Computed values

At the HISS level, Ca4PdAg in P4/mcc shows a calculated E_gap of 0.00 eV.
At the PBEsol level, the (010) surface plane of PdPt₅Ge₂Si in #38 (11.4 Å thin film) shows a calculated E_gap of 0.00 eV.
According to HSE06, the (10-11) surface of CeTi2O6 in P-31m (13.0 Å film) has a calculated E_gap of 3.47 eV. Measurements on bulk CeTi2O6 (C2/m) find a band gap of 2.7 eV.
At the r²SCAN level, the (001) surface plane of Mo₁₁V in #71 (19.8 Å thin film) shows a calculated E_gap of 0.00 eV.
At the HSE03 level, the (112̄0) surface plane of V₂TiC₂ in #166 (5.9 Å thin film) shows a calculated E_gap of 0.00 eV.
According to HSE06, the (100) surface plane of Ni₂PdCo in #119 (7.1 Å thin film) has a calculated E_gap of 0.00 eV.
At the HSE06 level, a (10-11) film of Au3SnBi3 (about 14 Å thick (on the ordered crystal's own axes), with Sb for the outermost Bi) shows a calculated E_gap of 0.00 eV.
According to HISS+SOC, the (110) surface plane of PbRhZrLi in #216 (13.7 Å thin film) has a calculated E_gap of 0.29 eV.
At the HISS+SOC level, the (100) surface of Mg2ZnSSe2 in Cmc21 (6.2 Å film) shows a calculated E_gap of 3.91 eV.
At the HSEsol level, the (110) surface plane of ordered Hf₁.₅Ti₀.₅Pd in #99 (9.1 Å thin film) shows a calculated E_gap of 0.00 eV.
At the HSE06 level, NbAg₃Se₃Te in #160 shows a calculated E_gap of 2.05 eV.
At the HSEsol level, the (100) surface plane of ordered Cd₀.₄Hg₀.₄Zn₀.₂Te in #119 (9.1 Å thin film) shows a calculated E_gap of 1.57 eV.
At the r²SCAN level, Ga₂Al₄Sr in #25 shows a calculated E_gap of 0.00 eV.
At the HSE12s level, Pt₅W in #65 shows a calculated E_gap of 0.00 eV.
At the HISS+SOC level, the (100) surface plane of IrGe in #62 (5.6 Å thin film) shows a calculated E_gap of 0.00 eV. In the lab, bulk IrGe (B13, MnP type, Pnma) shows a band gap of 0 eV (a metal, no gap).
At the HSE06 level, the (11-20) surface of MgZnIn in P-6m2 (11.6 Å film) shows a calculated E_gap of 0.00 eV.
According to PBEsol, a thin (100)-oriented layer of AgAuPd (thickness ≈ 9 Å, indices referred to the ordered cell, Cu substituted for the outermost Ag) has a calculated E_gap of 0.00 eV.
According to PBEsol, the (112̄0) surface plane of In₄AuSb in #166 (9.2 Å thin film) has a calculated E_gap of 0.00 eV.
At the HSE06 level, InAg₆Ba₂ in #164 shows a calculated E_gap of 0.00 eV.
At the PBEsol level, the (001) surface plane of RhMnP in #62 (14.0 Å thin film) shows a calculated E_gap of 0.00 eV.
At the r²SCAN level, orthorhombic CrEuO₃ (remark: not the ground state) shows a calculated E_gap of 0.00 eV.
At the HSE12 level, a two-dimensional (2D) nanosheet of ordered GaTe₀.₅Se₀.₅ in #12 (2 monolayers) shows a calculated E_gap of 2.12 eV. Measurements on GaTe0.5Se0.5 (alloy, monoclinic, C2/m) find a band gap of 1.8 eV (nanostructure, photoluminescence).
According to HISS+SOC, the (001) surface plane of PbSr₂ in #62 (20.2 Å thin film) (remark: doubtful: the gap is so narrow that the bands may be crossed or inverted) has a calculated E_gap of 0.03 eV.
According to PBEsol, ordered Zn₀.₅Hg₀.₅As₂ in #22 has a calculated E_gap of 0.00 eV.
According to PBEsol+D3(BJ)-ATM, Na₂KP in #59 (remark: doubtful: it relaxed to a cell whose proportions differ from the given one's by over 8%) has a calculated E_gap of 0.52 eV.
According to HSE06, Al₃B₂P₄As in #8 has a calculated E_gap of 1.23 eV.
At the r2SCAN+rVV10 level, Sn₄TiS₉Se in #8 shows a calculated E_gap of 0.48 eV.
According to HSE06, a thin (110)-oriented layer of Al₂Ru₃W (film thickness ~8 Å, {110}-oriented with respect to the parent cubic axes, Cu in place of the outermost Al) has a calculated E_gap of 0.00 eV.
At the HSE06 level, the (010) surface plane of MoLaO₄ in #15 (11.4 Å thin film) shows a calculated E_gap of 1.21 eV.
At the rev-vdW-DF2 level, Cu₃Pt in #69 shows a calculated E_gap of 0.00 eV. In the lab, Cu3Pt (disordered fcc (A1), Fm-3m) shows a band gap of 0 eV (metallic, no gap).
At the HISS level, the (100) surface plane of NiY₂BaO₅ in #71 (5.6 Å thin film) (remark: not the ground state) shows a calculated E_gap of 3.66 eV. In the lab, bulk NiY2BaO5 (Immm) shows a band gap of 2.3 eV (photoemission and inverse photoemission).
At the mBEEF level, the (100) surface plane of GaZn₂La₃ in #65 (7.8 Å thin film) shows a calculated E_gap of 0.00 eV.